LAK gives iron ditelluride (FeTe2) (space group #58) a maximum local magnetic moment of 3.39 Bohr magnetons, a volume magnetization μ_0M of 0.00 T, an abs(P(E_F)) of 0.00 % and a lowest energy among non-FM spin configurations, referenced to FM of -159 meV per magnetic atom.

r2SCANh predicts that the bismuth iridium oxide BiIrO4 (space group #14) has a maximum local magnetic moment of 0.67 Bohr magnetons and a volume magnetization μ_0M of 0.00 T.

DFT (r2SCAN) gives the calcium vanadium oxide Ca2V3O8 (space group #12) (remark: the magnetic order is undecided) a maximum local magnetic moment of 0.80 Bohr magnetons, a volume magnetization μ_0M of 0.22 T and a lowest energy among non-FM spin configurations, referenced to FM of 1 meV per magnetic atom.

DFT (r2SCAN) gives the titanium copper antimonide Ti2CuSb3 (space group #115) (remark: the magnetic order is undecided) a maximum local magnetic moment of 0.17 Bohr magnetons, a volume magnetization μ_0M of 0.04 T, an abs(P(E_F)) of 15 % and a lowest energy among non-FM spin configurations, referenced to FM of 0.0 meV per magnetic atom.

r2SCAN+rVV10 gives the uranium copper antimonide UCuSb2 (space group #11) (remark: the magnetic order is undecided) a maximum local magnetic moment of 2.52 Bohr magnetons, a volume magnetization μ_0M of 0.33 T and an abs(P(E_F)) of 70 %.

r2SCAN+U+rVV10 predicts that NiTeO4 (space group #14) has a maximum local magnetic moment of 1.71 Bohr magnetons, a volume magnetization μ_0M of 0.00 T and a lowest energy among non-FM spin configurations, referenced to FM of -17 meV per magnetic atom.

r2SCAN+rVV10 gives Nd3Ir intermetallic (space group #62) (remark: 4f moments left out) a maximum local magnetic moment of 0.04 Bohr magnetons, a volume magnetization μ_0M of 0.03 T and an abs(P(E_F)) of 4 %.

hybrid DFT (HSE06) gives Mn2Ge3O8 (space group #12) a maximum local magnetic moment of 4.19 Bohr magnetons, a volume magnetization μ_0M of 0.00 T and a lowest energy among non-FM spin configurations, referenced to FM of -3 meV per magnetic atom.

DFT (r2SCAN) predicts that Ni8Si (space group I4/mmm) has a maximum local magnetic moment of 0.58 Bohr magnetons, a volume magnetization μ_0M of 0.48 T, an abs(P(E_F)) of 46 % and a lowest energy among non-FM spin configurations, referenced to FM of 25 meV per magnetic atom.

DFT (r2SCAN) predicts that the lanthanum zinc silicide La3ZnSi3 (space group #44) has a maximum local magnetic moment of 0.20 Bohr magnetons, a volume magnetization μ_0M of 0.00 T, an abs(P(E_F)) of 0.00 % and a lowest energy among non-FM spin configurations, referenced to FM of -5 meV per magnetic atom.

DFT (r2SCAN) gives the nickel iron oxide Ni2FeO4 (space group #227) a maximum local magnetic moment of 3.55 Bohr magnetons, a volume magnetization μ_0M of 0.34 T and an abs(P(E_F)) of 100 %.

DFT (r2SCAN) predicts that Mn3Pd4 intermetallic (space group #139) has a maximum local magnetic moment of 4.13 Bohr magnetons, a volume magnetization μ_0M of 0.00 T, an abs(P(E_F)) of 0.00 % and a lowest energy among non-FM spin configurations, referenced to FM of -156 meV per magnetic atom.

r2SCANh gives iron monoxide (FeO) (space group #15) a maximum local magnetic moment of 3.37 Bohr magnetons, a volume magnetization μ_0M of 0.00 T and a lowest energy among non-FM spin configurations, referenced to FM of -48 meV per magnetic atom. Measurements on FeO (Fm-3m) find an ordered moment of 4.03 μB (for Fe, for the composition Fe₀.₉₉O, at 8 K, by neutron diffraction, on a powder).

DFT (r2SCAN) gives γ-Fe2WO6 a maximum local magnetic moment of 3.81 Bohr magnetons, a volume magnetization μ_0M of 0.00 T and a lowest energy among non-FM spin configurations, referenced to FM of -157 meV per magnetic atom.

DFT (r2SCAN) predicts that FeCo6Al3 (space group P21/m) has a maximum local magnetic moment of 3.03 Bohr magnetons, a volume magnetization μ_0M of 1.12 T, an abs(P(E_F)) of 81 % and a lowest energy among non-FM spin configurations, referenced to FM of 30 meV per magnetic atom.

DFT (r2SCAN) gives SmFe6Ga6 intermetallic (space group #71) (remark: 4f moments left out) a maximum local magnetic moment of 2.49 Bohr magnetons, a volume magnetization μ_0M of 0.82 T, an abs(P(E_F)) of 34 % and a lowest energy among non-FM spin configurations, referenced to FM of 19 meV per magnetic atom.

r2SCAN+rVV10 predicts that silver dinitrate (Ag(NO3)2) (space group #15) has a maximum local magnetic moment of 0.35 Bohr magnetons, a volume magnetization μ_0M of 0.00 T and a lowest energy among non-FM spin configurations, referenced to FM of -41 meV per magnetic atom.

DFT (r2SCAN) gives RuCu2Zn5 intermetallic (space group #139) (remark: the magnetic order is undecided) a maximum local magnetic moment of 0.71 Bohr magnetons, a volume magnetization μ_0M of 0.10 T, an abs(P(E_F)) of 17 % and a lowest energy among non-FM spin configurations, referenced to FM of 8 meV per magnetic atom.

hybrid DFT (HSE06) predicts that the manganese tantalum oxide MnTaO4 (space group #109) has a maximum local magnetic moment of 3.35 Bohr magnetons, a volume magnetization μ_0M of 0.00 T and a lowest energy among non-FM spin configurations, referenced to FM of -2 meV per magnetic atom.

DFT (r2SCAN) predicts that the iron nickel nitride Fe3Ni2N (space group #213) has a maximum local magnetic moment of 2.60 Bohr magnetons, a volume magnetization μ_0M of 1.80 T, an abs(P(E_F)) of 86 % and a lowest energy among non-FM spin configurations, referenced to FM of 106 meV per magnetic atom.

DFT (r2SCAN) gives Fe6Ga2Al intermetallic (space group #164) a maximum local magnetic moment of 2.78 Bohr magnetons, a volume magnetization μ_0M of 1.56 T, an abs(P(E_F)) of 65 % and a lowest energy among non-FM spin configurations, referenced to FM of 35 meV per magnetic atom.

DFT (r2SCAN) gives the vanadium iron arsenide VFeAs2 (space group #11) a maximum local magnetic moment of 2.58 Bohr magnetons, a volume magnetization μ_0M of 0.00 T, an abs(P(E_F)) of 0.00 % and a lowest energy among non-FM spin configurations, referenced to FM of -64 meV per magnetic atom.

DFT (r2SCAN) gives Tc4Fe3Ga2 intermetallic (space group #2) a maximum local magnetic moment of 2.75 Bohr magnetons, a volume magnetization μ_0M of 0.00 T, an abs(P(E_F)) of 0.00 % and a lowest energy among non-FM spin configurations, referenced to FM of -4 meV per magnetic atom.

DFT (r2SCAN) predicts that Y16CrSe15S16 (space group #8) (remark: the magnetic order is undecided) has a maximum local magnetic moment of 3.12 Bohr magnetons, a volume magnetization μ_0M of 0.04 T, an abs(P(E_F)) of 8 % and a lowest energy among non-FM spin configurations, referenced to FM of 0.0 meV per magnetic atom.

DFT (r2SCAN) predicts that the scandium silicide Sc2Si (space group #140) has a maximum local magnetic moment of 0.44 Bohr magnetons, a volume magnetization μ_0M of 0.35 T, an abs(P(E_F)) of 5 % and a lowest energy among non-FM spin configurations, referenced to FM of 11 meV per magnetic atom.

r2SCAN+U predicts that MgFeTi(PO4)3 (space group #161) has a maximum local magnetic moment of 4.00 Bohr magnetons, a volume magnetization μ_0M of 0.00 T and a lowest energy among non-FM spin configurations, referenced to FM of -17 meV per magnetic atom.

DFT (r2SCAN) gives CuTe8S7O32 (space group #1) (remark: the magnetic order is undecided) a maximum local magnetic moment of 0.70 Bohr magnetons, a volume magnetization μ_0M of 0.02 T and a lowest energy among non-FM spin configurations, referenced to FM of 0.0 meV per magnetic atom.

DFT (r2SCAN) predicts that the magnesium cobalt oxide Mg3Co2O7 (space group #13) has a maximum local magnetic moment of 0.76 Bohr magnetons, a volume magnetization μ_0M of 0.00 T and a lowest energy among non-FM spin configurations, referenced to FM of -6 meV per magnetic atom.

r2SCAN+U predicts that MnFeO(BO3) (space group #62) has a maximum local magnetic moment of 4.13 Bohr magnetons, a volume magnetization μ_0M of 0.00 T and a lowest energy among non-FM spin configurations, referenced to FM of -80.3 meV per magnetic atom.

r2SCAN+U+rVV10 gives bismuth chromite (BiCrO3) (space group #62) a maximum local magnetic moment of 2.40 Bohr magnetons, a volume magnetization μ_0M of 0.00 T and a lowest energy among non-FM spin configurations, referenced to FM of -33 meV per magnetic atom. Measurements on BiCrO3 (C2/c) find a saturation moment per atom of 0.01 μB (in a saturating field, approximate weak net moment of antiferromagnet, below 120 K). Measurements on BiCrO3 (monoclinic distorted perovskite, C2/c) find an ordered moment of 2.55 μB (powder, for Cr, neutron diffraction).

DFT (r2SCAN) predicts that GdMoO4F (space group #14) (remark: the magnetic order is undecided) has a maximum local magnetic moment of 6.85 Bohr magnetons, a volume magnetization μ_0M of 0.00 T and a lowest energy among non-FM spin configurations, referenced to FM of 0.0 meV per magnetic atom.

DFT-PBEsol gives VNi8 intermetallic (space group #139) (remark: the magnetic order is undecided) a maximum local magnetic moment of 0.23 Bohr magnetons, a volume magnetization μ_0M of 0.16 T, an abs(P(E_F)) of 42 % and a lowest energy among non-FM spin configurations, referenced to FM of 1 meV per magnetic atom.